DFT results

Compound & Space group & System & Theory & Remark & Result & observed \\
\hline
NiCu₅ (100) & C2/m & film 12.2 angstroms in thickness & PBEsol & - & density of electronic states g(E) within roughly 0.2 eV on either side of the Fermi level 0.479 states/eV per atom & - \\
MnP & Pnma & - & PBEsol & - & unit-cell edge length a 5.143 angstrom; lattice constant b 3.071 angstrom; lattice constant c 5.796 angstrom; mass per unit volume 6.234 g cm⁻³; mean nearest-neighbour distance 2.242 angstrom; shortest interatomic distance 2.242 angstrom & a = 5.26, b = 3.173, c = 5.916 Å (diffraction, on the paper's own axes), density = 5.706 g/cm³ (X-ray) \\
HfNCl & - & Zr substituting for Hf in a sheet, 1 in 8 & HSE06 & - & theoretical largest energy gap near the Fermi level 3.349 eV; theoretical ε(lowest unoccupied) − ε(highest occupied) 3.349 eV & - \\
Sc₃InAlN₅ (010) & Imm2 & film 6.7 angstroms in thickness & PBEsol & - & surface energy γ 1.1 J/m^2 & - \\
KMgBi (100) & P4/nmm & film 12.2 angstroms in thickness & PBE & - & ionization potential 3.5 eV & - \\
hcp Pd (0001) & P6₃/mmc & film 9.3 angstroms in thickness & PBE & - & surface energy γ 1.2 J/m^2 & Pd (fcc, Fm-3m): mean surface energy = 2.1 J/m² \\
SbSI & P2₁/m & - & PBEsol0 & - & theoretical E_gap 2.5 eV & SbSI (phase not stated): band gap = 2.0 eV (approximate value) \\
InSbSe₃ & - & neutral selenium vacancy (V_Se) (next to 3 Sb) in a sheet, calculated in a cell of 35 atoms & PBEsol & - & theoretical largest energy gap near the Fermi level 0.321 eV; theoretical ε(lowest unoccupied) − ε(highest occupied) 0.321 eV & - \\
LiIrGa2 & I4/mmm & neutral Li vacancy, under +1.5% of biaxial strain in the (001) plane, 32-atom cell, from the pure elements & SCAN & doubtful: it includes the strain energy of another functional's geometry & ΔE_f 0.9 eV & - \\
Si₁₅P & F-43m & - & PBEsol & - & unit-cell edge length a 10.82 angstrom & - \\
AlNbN2Br2 & Pm & sheet, 2 layers & HSE06 & - & theoretical direct gap E_g,dir 2.906 eV & - \\
Al₂GaP₂As (11-20) & P3m1 & film 3.9 angstroms in thickness & PBE0@PBE & - & theoretical direct gap E_g,dir 3.562 eV & - \\